DFT results

Au2Se3 (auric selenide) (No. 43) by DFT (PBEsol) -> calculated density 9.228 g/cm3, mean nearest-neighbour (NN) spacing 2.486 Å, length of lattice vector a 11.67 Å, unit cell dimension b 14.41 Å, c-axis length 5.401 Å, average distance from the Se site to its first coordination shell 2.504 Å [experimental value: Au2Se3 (amorphous): density 4.65 g/cm³]
Cs2TlNiF6 (Fm-3m) by DFT-LDA -> calculated density 6.472 g/cm3, mean nearest-neighbour (NN) spacing 2.187 Å, length of lattice vector a 8.706 Å, average Ni-site bond length (6 nearest neighbors) 1.888 Å
NaAu2 (Fd-3m), -1% biaxial strain in the (001) plane by DFT (PBE) -> calculated density 11.15 g/cm3, mean nearest-neighbour (NN) spacing 2.941 Å, shortest Na–neighbor distance in the first coordination shell 3.266 Å, maximum first-shell bond length around sodium 3.430 Å, (001) out-of-plane strain 1.228 %
PtIr2NiSi4 (No. 6) by DFT (PBE) -> calculated density 10.90 g/cm3, mean nearest-neighbour (NN) spacing 2.395 Å, length of lattice vector a 5.367 Å, unit cell dimension b 3.524 Å, c-axis length 6.044 Å, β (conventional cell) 90.43 °
BiAs (bismuth arsenide) (No. 216) by DFT (PBEsol) -> calculated density 6.549 g/cm3, mean nearest-neighbour (NN) spacing 2.859 Å, length of lattice vector a 6.603 Å, shortest distance between bismuth and a neighbouring atom 2.859 Å
V6SbN2 (No. 149) by DFT-LDA -> calculated density 6.612 g/cm3, mean nearest-neighbour (NN) spacing 2.045 Å, length of lattice vector a 5.441 Å, c-axis length 4.461 Å, average Sb-site bond length (6 nearest neighbors) 2.516 Å
ordered Cd0.5Zn0.5O (No. 129) by DFT (PBEsol) -> calculated density 6.073 g/cm3, mean nearest-neighbour (NN) spacing 2.118 Å, length of lattice vector a 4.076 Å, c-axis length 6.907 Å, average Cd-site bond length (4 nearest neighbors) 2.176 Å
ordered Ge0.5Si0.5SSe (No. 1), ordered P1 structure with 58% unlike-atom pairs by r2SCAN meta-GGA -> calculated density 3.530 g/cm3, mean nearest-neighbour (NN) spacing 2.200 Å, length of lattice vector a 6.061 Å, unit cell dimension b 6.152 Å, c-axis length 8.193 Å
Ru2Si (No. 194) by DFT (PBEsol) -> calculated density 9.806 g/cm3, mean nearest-neighbour (NN) spacing 2.469 Å, length of lattice vector a 4.134 Å, c-axis length 5.269 Å, average distance from the Ru site to its first coordination shell 2.671 Å [experimental value: Ru2Si (orthorhombic, Pnma): density 9.75 g/cm³]
AuH4BiO4 (No. 10) by PBE+D3(BJ) -> calculated density 6.844 g/cm3, mean nearest-neighbour (NN) spacing 1.225 Å, length of lattice vector a 4.079 Å, unit cell dimension b 4.300 Å, c-axis length 6.656 Å, β (conventional cell) 99.91 °
YMnAs2 (P4/nmm) by DFT (PBE) -> calculated density 6.558 g/cm3, mean nearest-neighbour (NN) spacing 2.651 Å, length of lattice vector a 3.860 Å, c-axis length 9.982 Å, average Mn-site bond length (8 nearest neighbors) 2.590 Å
InN (indium(III) nitride) by DFT (PBE) -> calculated density 6.646 g/cm3, mean nearest-neighbour (NN) spacing 2.184 Å, length of lattice vector a 3.583 Å, c-axis length 5.791 Å, average N-site bond length (4 nearest neighbors) 2.187 Å [experimental value: density 6.81 g/cm³ (298 K), a = 3.53, c = 5.7 Å (wurtzite, powder X-ray diffraction)]
LiBiGe2O6 (No. 123) by DFT (PBE) -> calculated density 6.946 g/cm3, mean nearest-neighbour (NN) spacing 2.035 Å, length of lattice vector a 3.774 Å, c-axis length 7.675 Å, average Ge-site bond length (6 nearest neighbors) 1.905 Å
ZrTiVN3 (No. 156) by DFT (PBEsol) -> calculated density 6.521 g/cm3, mean nearest-neighbour (NN) spacing 2.121 Å, length of lattice vector a 3.042 Å, c-axis length 7.372 Å, average V-site bond length (6 nearest neighbors) 2.093 Å
ZrNi4Zn (F-43m), -0.8% uniaxial strain along [001] by DFT (PBEsol) -> calculated density 8.739 g/cm3, mean nearest-neighbour (NN) spacing 2.477 Å, shortest Zr–neighbor distance in the first coordination shell 2.757 Å, maximum first-shell bond length around zirconium 2.891 Å, average transverse strain 0.278 %
WAsBr (No. 187) by rev-vdW-DF2 -> calculated density 9.448 g/cm3, mean nearest-neighbour (NN) spacing 2.640 Å, length of lattice vector a 3.147 Å, c-axis length 13.88 Å, average As-site bond length (3 nearest neighbors) 2.611 Å
InGa5S6 (No. 8) by r2SCAN+D3(BJ) -> calculated density 4.082 g/cm3, mean nearest-neighbour (NN) spacing 2.340 Å, length of lattice vector a 6.280 Å, unit cell dimension b 10.88 Å, c-axis length 8.087 Å, β (conventional cell) 105.0 °
B2 AuMg (No. 221) by DFT (PBEsol) -> calculated density 10.65 g/cm3, mean nearest-neighbour (NN) spacing 2.819 Å, length of lattice vector a 3.255 Å, average Mg-site bond length (8 nearest neighbors) 2.819 Å [experimental value: a = 3.259 Å (CsCl type)]
Ca2BiNbO6 (P4/mmm) by DFT (PBE) -> calculated density 5.232 g/cm3, mean nearest-neighbour (NN) spacing 2.229 Å, length of lattice vector a 4.245 Å, c-axis length 8.421 Å, average Ca-site bond length (12 nearest neighbors) 2.995 Å
Sr2NiCoO6 (No. 123) by DFT (PBEsol) -> calculated density 5.972 g/cm3, mean nearest-neighbour (NN) spacing 2.037 Å, length of lattice vector a 5.320 Å, c-axis length 3.820 Å, average Ni-site bond length (6 nearest neighbors) 1.900 Å
rutile tantalum(IV) oxide (No. 136) by DFT (PBE) -> calculated density 9.822 g/cm3, mean nearest-neighbour (NN) spacing 2.025 Å, length of lattice vector a 4.996 Å, c-axis length 2.884 Å, average Ta-site bond length (6 nearest neighbors) 2.066 Å [experimental value: density 10 g/cm³ (tetragonal, 298 K), a = 4.709, c = 3.065 Å (tetragonal)]
ordered Ga0.5Al1.5BN3 (No. 157) by DFT (PBEsol) -> calculated density 3.973 g/cm3, mean nearest-neighbour (NN) spacing 1.705 Å, length of lattice vector a 5.094 Å, c-axis length 4.766 Å, average distance from the N site to its first coordination shell 1.713 Å
LiAgAuSn (No. 216) by r2SCAN meta-GGA -> calculated density 9.931 g/cm3, mean nearest-neighbour (NN) spacing 2.859 Å, length of lattice vector a 6.603 Å, average Ag-site bond length (8 nearest neighbors) 2.859 Å
In3GaS4 (P3m1) by PBE+D3(BJ) -> calculated density 4.491 g/cm3, mean nearest-neighbour (NN) spacing 2.488 Å, length of lattice vector a 3.800 Å, c-axis length 16.04 Å, average S-site bond length (3 nearest neighbors) 2.488 Å
VTaHfC3 (P3m1) by DFT (PBEsol) -> calculated density 11.62 g/cm3, mean nearest-neighbour (NN) spacing 2.173 Å, length of lattice vector a 3.124 Å, c-axis length 7.543 Å, average Hf-site bond length (6 nearest neighbors) 2.258 Å
Ta2ZrN3 (P-62m) by DFT (PBE) -> calculated density 11.50 g/cm3, mean nearest-neighbour (NN) spacing 2.156 Å, length of lattice vector a 5.286 Å, c-axis length 2.954 Å, average Zr-site bond length (3 nearest neighbors) 2.143 Å
AlN (aluminium nitride) (No. 194) by rVV10 -> calculated density 2.164 g/cm3, mean nearest-neighbour (NN) spacing 1.810 Å, length of lattice vector a 3.134 Å, c-axis length 7.394 Å, average Al-site bond length (3 nearest neighbors) 1.810 Å [experimental value: AlN (graphite-like (g-AlN), P63/mmc): a = 3.08 Å (film, few-monolayer epitaxial layer on nitrided Si(111)); AlN (wurtzite, P63mc): density 3.27 g/cm³ (ceramic)]
Ba2HfZrS6 (P-3m1) by DFT (PBE) -> calculated density 4.729 g/cm3, mean nearest-neighbour (NN) spacing 2.732 Å, length of lattice vector a 6.924 Å, c-axis length 6.230 Å, average S-site bond length (2 nearest neighbors) 2.556 Å
Ga2TeS (R-3m) by r2SCAN meta-GGA -> calculated density 5.800 g/cm3, mean nearest-neighbour (NN) spacing 2.735 Å, length of lattice vector a 3.931 Å, c-axis length 19.20 Å, average Ga-site bond length (6 nearest neighbors) 2.780 Å
ordered PbHf0.5Ti0.5O3 (No. 99) by DFT-LDA -> calculated density 9.527 g/cm3, mean nearest-neighbour (NN) spacing 2.058 Å, length of lattice vector a 3.967 Å, c-axis length 8.162 Å
VMoN2 (No. 187) by DFT (PBE) -> calculated density 7.722 g/cm3, mean nearest-neighbour (NN) spacing 2.107 Å, length of lattice vector a 2.842 Å, c-axis length 10.75 Å, average V-site bond length (6 nearest neighbors) 2.078 Å
SiC (P3m1) by DFT (PBE) -> calculated density 3.081 g/cm3, mean nearest-neighbour (NN) spacing 1.833 Å, length of lattice vector a 3.092 Å, c-axis length 10.44 Å, average C-site bond length (4 nearest neighbors) 1.868 Å [experimental value: SiC (phase not stated): density 3.16 g/cm³ (ceramic, 293 K, sintered)]